First-principles data

Crystal & Space group & System & Functional & Result & measured \\
\hline
tetragonal NaLiS & P4/nmm & - & PBEsol & incompressibility 37 GPa & - \\
TiSi2-type TiGe2 & - & - & r²SCAN & lowest Γ-point phonon frequency excluding acoustic modes (imaginary reported as negative) 98.98 1/cm & - \\
hexagonal BN & - & shear strain of +3.6% between the [11-20] and [0001] directions & rVV10 & strain energy 0.196 meV/atom; shear stress component 0.173 GPa & - \\
IrPb & Cmcm & - & r²SCAN & N(E) within ~0.4 eV of E_F 0.531 states/eV per atom; highest Γ-point phonon frequency of the simulation cell 165.4 1/cm & - \\
cubic Cu & Fm-3m & uniaxially strained by +1% along [110] & LDA & atomic volume 11 Å3/atom & unstrained Cu (Fm-3m): volume 11.81 Å³/atom (diffraction) \\
rhombohedral Sn7S2SeTe4 & R3m & - & PET-MAD-S 1.6 (machine-learned potential) & incompressibility 28 GPa & - \\
tetragonal MgCdHg2Te4 & I-42m & - & PBEsol & polycrystalline shear modulus in the Voigt-Reuss-Hill approximation 13.25 GPa; Young's modulus E in the Hill approximation 35.81 GPa; elastic stiffness c11 50.92 GPa; elastic stiffness c12 35.32 GPa; elastic stiffness c13 34.73 GPa & - \\
orthorhombic PtCd2 & Cmcm & - & HISS & theoretical band gap E_g 0.0 eV & - \\